Simulation summary

SCAN+rVV10 gives Mg substituting for Sn in Sn2TiO4 (P42/mbc) (1 in 8) a calculated widest gap near the Fermi level of 1.363 eV and a calculated gap between filled and empty levels of 1.363 eV. Experiment gives Sn2TiO4 (P42/mbc) an optical gap of 1.5 eV (roughly, the onset of the photovoltage, at an unstated temperature, by surface photovoltage spectroscopy, on a powder).

HSE06 predicts that Se_S (site 2 of 3) in SnAgLa3S7 (No. 173) (site fraction 1/14) has a calculated widest gap near the Fermi level of 2.969 eV and a calculated gap between filled and empty levels of 2.969 eV.

DD-RSH-CAM predicts that K5H4F (No. 71) has a calculated widest gap near the Fermi level of 6.804 eV and a calculated gap between filled and empty levels of 6.804 eV.

HSE06 gives N_O (next to 3 Ga and 1 Ni) in NiGa2O4 (nickel gallium oxide) (No. 74) (site fraction 1/16) (remark: not the ground state; doubtful) a calculated widest gap near the Fermi level of 1.792 eV. In experiments on NiGa2O4 (alloy, Fd-3m), the band gap is 3.8 eV (film, spectroscopic ellipsometry).

HSE06 gives Be_Zn (site 1 of 2) in monoclinic zinc diphosphide (site fraction 1/8) a calculated widest gap near the Fermi level of 1.527 eV and a calculated gap between filled and empty levels of 1.527 eV. Measurements on undoped ZnP2 (beta, monoclinic, P21/c) find a band gap of 1.6 eV (exciton optical spectroscopy).

EV93 predicts that AlInCu2O4 (No. 44) has a calculated widest gap near the Fermi level of 1.200 eV and a calculated gap between filled and empty levels of 1.200 eV.

HSE06 predicts that wurtzite indium(III) arsenide (No. 186) (remark: doubtful) has a calculated widest gap near the Fermi level of 0.396 eV and a calculated gap between filled and empty levels of 0.396 eV. In the lab, InAs (wurtzite, P63mc) shows a band gap of 0.48 eV (nanostructure, 10 K, polarized photocurrent spectroscopy).

GW (G₀W₀@r²SCAN) predicts that V_Y (q = 0) (site 2 of 3) in RuY6I10 (No. 2) (34 atoms per supercell) (remark: doubtful) has a calculated widest gap near the Fermi level of 0.879 eV.

HSE06 predicts that Pb substituting for Mn in LuMnO3 (Pnma) (25% Pb) has a calculated widest gap near the Fermi level of 1.231 eV, a calculated gap between filled and empty levels of 1.231 eV, a net spin moment of the cell of 11 μB and a largest spin moment on one atom of 3.449 μB. Experimentally, undoped LuMnO3 (P63cm) has a band gap of 1.1 eV (single crystal, onset of optical conductivity).

LC-ωPBE predicts that PbSn5SiO8 (No. 44) (large pair separation) has a calculated widest gap near the Fermi level of 6.737 eV and a calculated gap between filled and empty levels of 6.737 eV.

HSE06 gives a neutral Br vacancy (site 4 of 4) in ferroelectric alpha-K2ZnBr4 (P21) (28-atom cell) a calculated widest gap near the Fermi level of 2.623 eV, a calculated gap between filled and empty levels of 1.524 eV, a net spin moment of the cell of 1 μB and a largest spin moment on one atom of 0.255 μB.

MN15 gives wolframite-type MgMoO4 (P2/c) a calculated widest gap near the Fermi level of 5.966 eV and a calculated gap between filled and empty levels of 5.966 eV. In the lab, MgMoO4 (C2/m) shows an optical gap of 4.97 eV (the energy at which the edge's Urbach tails converge, from 100 to 500 K, by optical absorption, on a single crystal).